Within PBE+U, V4BaRb2O12 (space group #123) is found to have a ΔE_f of -2.56 eV/atom.

InHf2C (space group #194) (on the lattice of Nb2InC) was studied in LAK, where its D(E) averaged from about 0.2 eV below to about 0.2 eV above E_F equals 0.236 states/eV per atom.

AlBN2 (space group #25) (at 1 GPa) was studied in r²SCAN+D3(BJ) (remark: doubtful), where its orientationally averaged effective hole mass (harmonic average) equals 1.103 m_0.

WCa3O6 (space group #148) (at 4 GPa) was studied in PBEsol (remark: without LO-TO splitting), where its ω_max(Γ) equals 818 cm-1. In the lab, WCa3O6 (P21/c) at ambient pressure shows a highest zone-centre phonon of 811 cm⁻¹ (powder, Raman).

BeCdSSe (space group #156) was studied in PBE, where its incompressibility equals 57 GPa.

WMoTe4 (space group P21/m) (+1.2% biaxial strain in the (001) plane) was studied in rVV10 (remark: doubtful), where its E_strain equals 2.886 meV per atom.

Within PBE, BaSrCu2O4 (space group Amm2) (-1.6% uniaxial strain along [100]) is found to have a largest Cu–ligand distance in the first coordination shell of 2.003 angstrom and an average transverse strain of 0.408 %.

SrCaMg4Bi4 (space group P2/m) was studied in PBEsol, where its conduction-band effective mass equals 0.04 m_0.

Ti3SiO8 (space group #12) (+2% biaxial strain in the (001) plane) was studied in PET-OMat-S+D3(BJ) (machine-learned potential), where its E_strain equals 8.233 meV per atom and its mean in-plane normal stress in the tension-positive convention equals 6.807 GPa.

Within PBE, MoN (space group #194) is found to have a D(E) averaged from about 0.2 eV below to about 0.2 eV above E_F of 0.383 states/eV per atom.

Within rev-vdW-DF2, ordered W0.25Mo0.75Te2 (space group #25) (+1.6% biaxial strain in the (010) plane, other dimensions held) is found to have a calculated energy band gap of 0.70 eV.

Within r2SCAN, rock-salt AgCl (space group #225) (started as rocksalt) is found to have a calculated energy band gap of 1.43 eV. Experimentally, it has a band gap of 3.0 eV.

TiZrPb2O6 (space group #25) (+1% biaxial strain in the (100) plane) was studied in PBEsol, where its average volume per atom equals 13.7 Å3/atom.

Pd3Co11 (space group #156) was studied in PBEsol, where its a-axis lattice constant equals 2.556 angstrom, its lattice parameter c equals 28.45 angstrom, its mass density equals 9.977 g cm⁻³, its nearest-neighbor distance averaged over all atoms equals 2.441 angstrom, its shortest Co–X distance (X in the first shell) equals 2.390 angstrom and its largest Co–ligand distance in the first coordination shell equals 2.636 angstrom.

ZnCd5S5Se (space group #3) was studied in PBEsol, where its average volume per atom equals 24.3 Å3/atom.

CaF2-type CoSi2 (-2% biaxial strain in the (001) plane) was studied in GFN1-xTB (tight binding), where its lowest zone-centre optic mode frequency (negative when imaginary) equals 281.2 cm-1.

alpha-Fe was studied in PBEsol, where its incompressibility equals 222 GPa. Experiment gives Fe (Im-3m) a bulk modulus of 160 GPa (bcc).

Within r2SCAN, NbTaLu2O8 (space group #3) is found to have an orientationally averaged effective hole mass (harmonic average) of 1.778 m_0.

Within MACE-MPA-0 (machine-learned potential), YSc2GaN4 (space group R-3m) is found to have an elastic stiffness coefficient c44 of 93.89 GPa, a VRH Poisson's ratio of 0.270, an isotropic aggregate V_P of 7.609 km s⁻¹, a transverse elastic wave velocity in the polycrystal of 4.270 km s⁻¹ and a θ_D^el of 621.0 K.

Within HSE06, a nanosheet of ordered W0.5Mo0.5O3 (+1.5% biaxial strain in its plane) is found to have a calculated direct band gap of 1.763 eV.

Within PET-MAD-S 1.6 (machine-learned potential), BAlNSb (space group Pmm2) is found to have a lowest zone-centre optic mode frequency (negative when imaginary) of 120.7 cm-1.

Ti3C2Si (space group P63/mmc) was studied in PBE, where its average volume per atom equals 12.1 Å3/atom. In the lab, Ti3C2Si (P63/mmc) shows a volume of 12.06 Å³/atom (diffraction).

Within GFN1-xTB (tight binding), Ge3C (space group #115) is found to have a G_Hill of 46.71 GPa, an isotropic Young's modulus in the Voigt–Reuss–Hill (VRH) scheme of 120.5 GPa, an elastic stiffness coefficient c11 of 163.2 GPa, an elastic stiffness coefficient c12 of 57.42 GPa, an elastic stiffness coefficient c13 of 66.85 GPa and an elastic stiffness coefficient c33 of 151.9 GPa.

Within PBE, Nb2Pd3Se8 (space group #55) is found to have an average volume per atom of 24.3 Å3/atom.

Within LDA, MoW3SSe7 (space group #156) (+2% biaxial strain in the (0001) plane) is found to have an orientationally averaged effective hole mass (harmonic average) of 0.816 m_0, an E_strain of 11.32 meV per atom and a mean in-plane normal stress in the tension-positive convention of 4.694 GPa.

BiTe3 (space group #160) was studied in MACE-MPA-0 (machine-learned potential), where its ΔE_f equals -0.01 eV/atom.

Within PBEsol, ordered Hf0.5Zr0.5C (space group #123) (-4.5% uniaxial strain along [100]) is found to have a calculated energy band gap of 0.00 eV.

Within PBEsol, Al2TaSbO8 (space group Cm) is found to have a θ_D^el of 541.9 K.

Within MACE-MPA-0 (machine-learned potential), Nb2TaK3O9 (space group #99) (+1% uniaxial strain along [110]) is found to have an average volume per atom of 13.5 Å3/atom.

VHf2IrO8 (space group #35) was studied in LDA, where its D(E) averaged from about 0.4 eV below to about 0.4 eV above E_F equals 0.200 states/eV per atom.

Al2B4N3P3 (space group #156) was studied in rev-vdW-DF2, where its ΔE_f equals -0.02 eV/atom.

Sn2NiCu5 (space group #25) was studied in BLYP, where its electronic DOS g(E_F) equals 0.353 states/eV per atom.